{"formula": "indium telluride InTe2", "sg": "P-3m1, no. 164", "case": "(001) biaxial strain, ε = -2%", "xc": "PET-MAD-S 1.6 (machine-learned potential)", "volume [Å³/atom]": 30.1}
{"formula": "cubic BN", "xc": "PBE+SOC", "mean electron mass [m_e]": 0.39}
{"formula": "tetragonal Ruddlesden-Popper Sr3Hf2O7", "sg": "I4/mmm", "xc": "SevenNet-0 (machine-learned potential)", "volume [Å³/atom]": 15.0}
{"formula": "W3MoS8", "sg": "P-6m2", "case": "+2.25% biaxial strain in the (0001) plane", "xc": "PBE+D3(BJ)", "mean electron mass [m_e]": 0.63}
{"formula": "ordered Ge0.2Sn0.8C", "sg": "R3m, no. 160", "xc": "rev-vdW-DF2", "energy of formation [eV/atom]": 1.03}
{"formula": "BAs", "sg": "P63/mmc", "case": "+1% biaxial strain in the (0001) plane", "xc": "r²SCAN+rVV10", "remark": "doubtful: the gap is so narrow that the bands may be crossed or inverted", "computed smallest direct gap [eV]": 0.216, "experiment": "unstrained BAs (F-43m): smallest direct gap = 4.12 eV (298 K, ellipsometry)"}
{"formula": "PbSiCSn", "sg": "R3m, no. 160", "xc": "r²SCAN+rVV10", "density of states within about 0.2 eV of the Fermi level [states/eV per atom]": 0.346, "mean Fermi velocity [10⁵ m/s]": 8.579}
{"formula": "GeSe", "case": "sheet, -0.8% uniaxial strain in its plane, at right angles to a shortest lattice vector", "xc": "GGA-PBE", "mean distance to the nearest neighbour [Å]": 2.555, "height between the outermost atoms [Å]": 1.448, "shortest distance from Se to its first shell of neighbours [Å]": 2.555, "longest distance from Se to its first shell of neighbours [Å]": 2.563, "transverse strain in the plane [%]": 0.178}
{"formula": "2H-GaAgO2", "sg": "P63/mmc, no. 194", "case": "(0001) biaxial strain, ε = -1.2%", "xc": "GGA-PBE", "strain normal to the (0001) plane [%]": 0.428}
{"formula": "ordered Sn0.5Ge0.5O2", "sg": "Cmmm, no. 65", "case": "(001) biaxial strain, ε = -1%", "xc": "PET-OMat-S (machine-learned potential)", "remark": "without LO-TO splitting", "top optical phonon [cm-1]": 755}
{"formula": "ordered Ge0.2Si0.8", "sg": "R3m, no. 160", "case": "under uniaxial strain of -1.5% in the [11-20] direction", "xc": "GGA-PBEsol", "volume [Å³/atom]": 20.3}
{"formula": "Sn4SSeTe6", "sg": "P3m1", "xc": "PET-OMat-S (machine-learned potential)", "remark": "doubtful: it includes the strain energy of another functional's geometry", "energy of formation [eV/atom]": -0.03}
{"formula": "Ge2ZrTiO6", "sg": "R3m", "xc": "GGA-PBE", "computed band gap [eV]": 2.44}
{"formula": "hafnium zirconium niobium nitride HfZr2Nb2N5", "sg": "I4mm, no. 107", "xc": "SevenNet-l3i5 (machine-learned potential)", "energy of formation [eV/atom]": -1.44}
{"formula": "ZrGeSiO6", "sg": "P2, no. 3", "xc": "r²SCAN", "lattice constant a [Å]": 5.312, "lattice constant b [Å]": 6.124, "lattice constant c [Å]": 5.650, "density [g/cm³]": 2.918, "mean distance to the nearest neighbour [Å]": 1.693, "β of the conventional cell [°]": 116.9}
{"formula": "ScAl4BN6", "sg": "P3m1", "xc": "PET-OMat-S (machine-learned potential)", "energy of formation [eV/atom]": -1.22}
{"formula": "VTaC2", "sg": "P-6", "xc": "GGA-PBEsol", "energy of formation [eV/atom]": -0.03}
{"formula": "tetragonal perovskite TiBaO3", "case": "under uniaxial strain of +1.2% in the [001] direction", "xc": "SevenNet-0+D3(BJ) (machine-learned potential)", "remark": "without LO-TO splitting", "top optical phonon [cm-1]": 568, "experiment": "unstrained TiBaO3 (P4mm): highest zone-centre phonon = 515 cm⁻¹ (single crystal, Raman)"}
{"formula": "potassium lanthanum niobium oxide KLaNb2O6", "sg": "P4/mmm, no. 123", "xc": "SevenNet-l3i5 (machine-learned potential)", "volume [Å³/atom]": 13.6}
{"formula": "Ge2COS", "sg": "Cc", "case": "+0.75% biaxial strain in the (001) plane", "xc": "GGA-PBE", "volume [Å³/atom]": 18.5}
{"formula": "rhenium telluride ReTe2", "case": "nanosheet", "xc": "GGA-PBEsol", "density of states within about 0.2 eV of the Fermi level [states/eV per atom]": 0.699}
{"formula": "ZnSbBiO", "sg": "P4/nmm, no. 129", "case": "external pressure of 3 GPa", "xc": "LDA", "density of states within about 0.2 eV of the Fermi level [states/eV per atom]": 0.267}
{"formula": "Ge2BiSbTe5", "sg": "Cm, no. 8", "case": "(001) biaxial strain, ε = +0.8%", "xc": "GGA-PBEsol", "remark": "doubtful", "computed band gap [eV]": 0.00}
{"formula": "ordered Hf0.75Zr0.25Se2", "sg": "Pmm2, no. 25", "xc": "SevenNet-0 (machine-learned potential)", "remark": "without LO-TO splitting", "top optical phonon [cm-1]": 190}
{"formula": "intermetallic LiNi", "sg": "Pm-3m, no. 221", "xc": "GGA-PBE", "density of states within about 0.2 eV of the Fermi level [states/eV per atom]": 0.836}
{"formula": "Nb2S3Se", "sg": "P-6m2", "xc": "GFN1-xTB (tight binding)", "remark": "without LO-TO splitting", "top optical phonon [cm-1]": 354}
{"formula": "intermetallic GdNiZn2Al2", "sg": "Cmcm, no. 63", "xc": "PBE+U", "energy of formation [eV/atom]": -0.36}
{"formula": "lithium iron palladium oxide Li3Fe3PdO8", "sg": "R-3m, no. 166", "case": "(0001) biaxial strain, ε = -1.6%", "xc": "r²SCAN", "largest spin moment on one atom [μB]": 4.104, "energy relative to the unstrained cell [meV/atom]": 5.751, "mean in-plane stress, positive in tension [GPa]": -5.613}
{"formula": "ZnO", "sg": "P63/mmc", "xc": "PBE+D3(BJ)", "density [g/cm³]": 4.833, "mean distance to the nearest neighbour [Å]": 1.888, "lattice constant a [Å]": 3.269, "shortest distance from Zn to another atom [Å]": 1.888, "experiment": "ZnO (zincite, P63mc): density = 5.66 g/cm³ (293 K)"}
{"formula": "FePO3", "sg": "R3m, no. 160", "xc": "PET-OMat-S (machine-learned potential)", "bulk modulus [GPa]": 82}
{"formula": "TaNbWC3", "sg": "P3m1", "xc": "rSCAN", "remark": "doubtful: it includes the strain energy of another functional's geometry", "energy of formation [eV/atom]": -0.44}
{"formula": "scandium indium gallium oxide ScInGa2O6", "sg": "R3, no. 146", "case": "(0001) biaxial strain, ε = -1.5%", "xc": "GGA-PBEsol", "volume [Å³/atom]": 10.7}